| compound | space group | system | method | cell volume per atom [Å^3/atom] | experimental value |
|---|---|---|---|---|---|
| beta-Nb2N | P-31m | - | LDA | 13 | - |
| InAuSe | Cmme | - | SevenNet-0 (machine-learned potential) | 34 | - |
| Pb2FeI6 | Fm-3m | - | r²SCAN | 34 | - |
| Ga3NAs2 | P3m1 | - | GGA-PBE | 20 | - |
| CuO4I | I-42m | - | PBE+D3(BJ) | 14 | - |
| Ga2BAs3 | P3m1 | at 1.5 GPa | SevenNet-0 (machine-learned potential) | 20 | - |
| ordered Ba0.5Sr0.5Sb2O6 | P2/m | +0.75% uniaxial strain along [100] | GGA-PBEsol | 15 | - |
| Ca2Au2Pb | P4/mbm | +2% uniaxial strain along [110] | r²SCAN | 25 | unstrained Ca2Au2Pb (P4/mbm): volume 24.72 Å³/atom (293 K, diffraction) |
| MnMoN2 | P-6m2 | +2% biaxial strain in the (11-20) plane | SevenNet-l3i5 (machine-learned potential) | 10 | - |
| FeCoNi | P3m1 | +1.5% biaxial strain in the (0001) plane | MEAM (force field) | 12 | - |
| Cd4HgSe2Te3 | Imm2 | +0.5% biaxial strain in the (100) plane | PET-OMat-S+D3(BJ) (machine-learned potential) | 32 | - |
| ordered In0.5Ga0.25Al0.25N | Pm | - | GGA-PBE | 14 | - |
| ordered Ba0.5Ca0.5ZrO3 | Cmmm | - | GGA-PBE | 14 | - |
| Pt2CuAl | P4/mmm | +1% biaxial strain in the (100) plane | GGA-PBE | 14 | - |
| AlBN2 | Cm | +1% biaxial strain in the (001) plane | GGA-PBE | 9 | - |
| PbZnS2 | P-4m2 | - | GGA-PBEsol | 26 | - |